Calculated properties

| Formula | Space group | System | expt. | Functional | Remark | Result |
|---|---|---|---|---|---|---|
| CoCu2 | C2/m, #12 | - | - | EAM (force field) | - | lowest optical phonon at the zone centre (negative if imaginary) 143.0 cm⁻¹ |
| CaCl2-type CaBr2 | - | +0.5% strain applied along the [010] axis | - | GLLB-SC | - | hole mass (harmonic mean over directions) 0.990 m_e |
| CdPbO2 | P4mm | - | - | PBE+D3(BJ) | doubtful | lattice constant c 3.896 Å |
| ordered In0.5Ga0.5Se | - | isolated sheet | - | PBE | doubtful | ionization energy 5.8 eV |
| Ti2TaWN4 | P3m1, #156 | (0001)-plane biaxial strain: +3%, cell clamped out of plane | - | SCAN | - | density of states within about 0.2 eV of the Fermi level 0.432 states/eV per atom |
| Ag3SeS2 | P4/mmm, #123 | - | - | PBE | - | volume 19 Å³ per atom |
| PtPd2NiSi4 | Pm | -0.75% biaxial strain in the (001) plane | - | PBEsol | - | calculated band gap 0.0 eV |
| monoclinic CoGe | C2/m, #12 | (001)-plane biaxial strain: +1.2% | - | PET-OMAD-S (machine-learned potential) | - | energy relative to the unstrained cell 3.580 meV/atom; mean in-plane stress, positive in tension 3.607 GPa |
| W3MoSe7Te | Cm, #8 | shear strain of +1.12% between the [001] and [010] directions | - | PBE0 | doubtful: the k-points may have missed a band edge, or a crossing of bands | calculated band gap 2.0 eV |
| ZrTi2FeNi2 | P21/m, #11 | (001)-plane biaxial strain: +2% | - | PBE | - | density of states within about 0.4 eV of the Fermi level 0.777 states/eV per atom |
| Ru5Rh | P-6m2, #187 | - | - | PET-OMat-S (machine-learned potential) | - | formation energy 0.0 eV per atom |
| Cd2HgS3 | Imm2, #44 | - | - | HSE06@PBE | - | calculated smallest direct gap 1.457 eV |
| Pd6Si2Ge | P-62m | - | - | PBEsol | - | calculated band gap 0.0 eV |
| Al2GeSiO7 | Cm | - | - | MACE-MPA-0 (machine-learned potential) | - | formation energy -2.7 eV per atom |
| rorisite (CaFCl) | P4/nmm, #129 | - | - | PBEsol | - | calculated smallest direct gap 5.508 eV |
| epsilon-Fe | - | - | Fe (bcc, Im-3m): bulk modulus 169.8 GPa | LDA | doubtful | bulk modulus 350 GPa |
| SnWS4 | P2/m, #10 | - | - | rev-vdW-DF2 | without LO-TO splitting | highest zone-center phonon 357 cm⁻¹ |
| W3MoS4Se4 | Pm | - | - | GFN1-xTB (tight binding) | - | volume 18 Å³ per atom |
| VOSe | Pmn21, #31 | - | - | RPBE | - | magnetic moment 0.4 μB per atom |
| cubic perovskite PbSnO3 | Pm-3m, #221 | - | PbSnO3 (Fd-3m): volume 15.39 Å³/atom (diffraction) | PET-OMat-S (machine-learned potential) | - | volume 14 Å³ per atom |
| cubic PbTiO3 | Pm-3m | - | PbTiO3 (P4mm): volume 12.67 Å³/atom (158 K, diffraction) | TPSS | - | volume 12 Å³ per atom |
| PbZn4Se5 | I4/mmm, #139 | - | - | PBEsol | - | lattice constant a 3.914 Å; lattice constant c 26.91 Å; density 6.958 g/cm³; mean distance to the nearest neighbour 2.592 Å; shortest distance from Se to its first shell of neighbours 2.542 Å; longest distance from Se to its first shell of neighbours 2.912 Å |
| AuIn2Sb2 | C2/c, #15 | - | - | PET-OMat-S (machine-learned potential) | - | formation energy -0.1 eV per atom |
| CsCu3O2 | P-3m1, #164 | - | - | SevenNet-l3i5 (machine-learned potential) | without LO-TO splitting | highest zone-center phonon 565 cm⁻¹ |